Computed values

In2GaAlO6 in Cm
functional: r²SCAN
calculated band gap: 2.47 eV

Sr2HfZrO6 in I4/m, +1.6% biaxial strain in the (001) plane, other dimensions held
functional: MACE-MPA-0 (machine-learned potential)
strain energy per atom: 7.227 meV per atom
mean in-plane normal stress in the tension-positive convention: 4.939 GPa

HfZr2SiO8 in P2/m
functional: SevenNet-l3i5 (machine-learned potential)
isotropic shear modulus μ (Hill approximation): 88.17 GPa
Young's modulus (Voigt–Reuss–Hill average): 233.1 GPa

titanium(III) nitride, on the lattice of HfN
functional: LDA
average nearest-neighbor distance ⟨d_NN⟩: 2.233 Å
mean distance between the titanium site and the 6 closest atoms: 2.233 Å

carborundum in P63/mmc
functional: rev-vdW-DF2
remark: without LO-TO splitting
ω_max(Γ): 996 cm-1
experimental value: SiC (3-layer polytype, F-43m): highest zone-centre phonon 795 cm⁻¹ (Raman)

T′-lanthanum copper oxide in I4/mmm, +1.5% uniaxial strain along [100]
functional: PBEsol
cell volume per atom: 14.1 Å³/atom
experimental value: unstrained La2CuO4 (Cmce): volume 13.58 Å³/atom (diffraction)

PbSiGe2 in P3m1, -0.8% uniaxial strain along [1-100]
functional: PBEsol
average lateral strain: 0.209 %

Co4NiGe in P-6m2, at 2.5 GPa
functional: LDA
calculated band gap: 0.00 eV

Zr2SnPtSe8, 2D form, on the lattice of Zr2SnPtS8
functional: HSE06
calculated minimum direct band gap: 0.766 eV

RuFe4 in Fmmm
functional: vdW-DF-cx
density of electronic states g(E) within roughly 0.2 eV on either side of the Fermi level: 0.969 states/eV per atom
spin polarisation in the vicinity of the Fermi level: 15.91 %
maximum site-projected spin moment: 2.391 Bohr magnetons

ZnSiBi2 in P4/mmm
functional: MACE-MPA-0 (machine-learned potential)
heat of formation: 0.37 eV atom⁻¹

BiPSe4 in Cmcm
functional: PBEsol
cell volume per atom: 28.8 Å³/atom